Computed values

Formula & Symmetry & Case & Theory & Remark & Result & measured \\
\hline
SrPbAsBr & Pmm2, no. 25 & - & PBE+D3(BJ) & doubtful & ε_∞ (isotropic average) 6.045; long-wavelength refractive index n_∞ averaged over polarisation directions 2.459 & - \\
In₂GaAs₂Sb & P3m1, no. 156 & - & PBEsol & - & V/N 28.4 Å³/atom & - \\
rutile SnO2 & P42/mnm & - & MACE-MPA-0 (machine-learned potential) & - & compression modulus 174 GPa & bulk modulus 212.3 GPa (single crystal, 298 K, ultrasonic pulse superposition) \\
MoSeTe & R3m, no. 160 & (0001) plane strained biaxially by +2% & PBE+D3(BJ) & - & V/N 22.3 Å³/atom & - \\
HfZrCrN₃ & Imm2, no. 44 & - & PBE & doubtful & DOS within ~0.2 eV of E_F 0.426 states/eV per atom & - \\
Ca₂CdZnS₄ & P4/mmm, no. 123 & - & SevenNet-l3i5 (machine-learned potential) & - & elastic stiffness c44 26.50 GPa; ν (Hill average) 0.279; longitudinal wave velocity of the polycrystalline aggregate 5.304 km/s; v_t (polycrystal) 2.938 km/s; Θ_D (elastic) 351.2 K & - \\
Co2Ni2GeSi3 & Pm & - & RPBE & - & DOS within ~0.2 eV of E_F 0.419 states/eV per atom & - \\
Ba4Cr6WO16 & Fmm2 & - & r²SCAN & - & highest spin magnetic moment among all atomic sites 2.730 μ_B & - \\